Simulation summary

[HSE06+D3(BJ)] BiIn3Sb2Te9 (Cm), sheet, 2 layers (remark: doubtful): electron affinity χ = 4.91 eV
[PBEsol+D3(BJ)] Ga5P2Sb3 (Imm2), (100) surface, 6.2 Å film: electron affinity χ = 4.70 eV
[DFT (r2SCAN)] Pb₅Sn₂S₇(010) (P1̄, no. 2), 13.0 Å thick film: electron affinity χ = 3.37 eV
[DFT (LDA)] NaAuO2 (Cmcm), (100) surface, 7.2 Å film: electron affinity χ = 4.31 eV
[SCAN+rVV10] Rb₃TaSe₂Po₂(110) (Fmm2, no. 42), 12.7 Å thick film: electron affinity χ = 3.20 eV
[DFT (PBEsol)] GaAlSSe2 (Cc), (010) surface, 5.7 Å film: electron affinity χ = 4.28 eV
[PBEsol+D3] RbLiBr2 (Immm), (100) surface, 8.5 Å film: electron affinity χ = 2.07 eV
[HISS] LaAgF₄(101) (P4/mmm, no. 123), 13.2 Å thick film: electron affinity χ = 2.42 eV
[DFT (PBEsol)] ordered Cd₀.₂Zn₀.₈Te(100) (I4̄, no. 82), 14.6 Å thick film: electron affinity χ = 4.02 eV
[TASK] ScSCl (Pmmn), sheet, 3 layers: electron affinity χ = 4.22 eV
[DFT (r2SCAN)] BaMnAs₂O₈(100) (C2/m, no. 12), 8.1 Å thick film (remark: not the ground state): electron affinity χ = 6.00 eV
[HSE12s] KNa₂P(110) (Fm3̄m, no. 225), 5.1 Å thick film: electron affinity χ = 1.87 eV
[DFT (LDA)] YAgSSe(101̄1) (R3̄m, no. 166), 11.2 Å thick film: electron affinity χ = 4.12 eV
[DFT (r2SCAN)] Cs₂VOF₅(100) (I4mm, no. 107), 12.4 Å thick film: electron affinity χ = 4.90 eV
[hybrid DFT (HSE06)] Cs₂LiCrBr₆(101̄0) (P3̄m1, no. 164), 12.9 Å thick film: electron affinity χ = 3.38 eV
[DFT (LDA)] ZrSe₂ (R3̄m, no. 166), 2D sheet, layer count 3: electron affinity χ = 5.53 eV [experiment: ZrSe2 (P-3m1): electron affinity 5.02 eV ((001) face, photoemission threshold minus known band gap)]
[DFT (r2SCAN)] Li₅CuO₄(100) (C2/m, no. 12), 8.9 Å thick film: electron affinity χ = 4.60 eV
[HSE12s] CdHg₄Se₂Te₃(112̄0) (R3m, no. 160), 4.5 Å thick film: electron affinity χ = 3.72 eV
[AM05] Li₂PdI₆, 2D sheet: electron affinity χ = 5.35 eV
[DFT (PBEsol)] Ga₂AsBi(110) (I4̄2d, no. 122), 10.6 Å thick film: electron affinity χ = 4.04 eV
[TASK] CdI₂ (P3̄m1, no. 164), 2D sheet, layer count 4: electron affinity χ = 3.29 eV
[DFT (LDA)] SrSnS₂(100) (P2₁/m, no. 11), 4.2 Å thick film: electron affinity χ = 2.54 eV
[DFT (PBEsol)] FeAl₃(001) (P4₂/mnm, no. 136), 15.7 Å thick film: electron affinity χ = 3.85 eV
[DFT (PBEsol)] CsPb2Cl5 (Immm), (100) surface, 6.5 Å film: electron affinity χ = 3.09 eV